DFT-HSE06 gives Ruddlesden–Popper Sr4Ti3O10 (strained +4.5% in shear between [110] and [001]) a calculated VBM–CBM gap of 3.3 eV. Experimentally, Sr4Ti3O10 (I4/mmm) has a band gap of 3.39 eV (film, 49.3 nm, in the basal plane, ellipsometry and reflectivity).
SevenNet-l3i5 (machine-learned potential) gives Ba2PtCuAl4 in Amm2, No. 38 a modulus of rigidity (Hill average) of 18.96 GPa, a VRH-averaged elastic modulus E of 50.29 GPa, a ν_H of 0.327, a polycrystalline longitudinal elastic wave velocity v_l of 3.671 km s⁻¹, a transverse acoustic velocity v_T in polycrystalline form of 1.863 km s⁻¹ and a Debye temperature Θ_D from the average sound velocity of 214.4 K.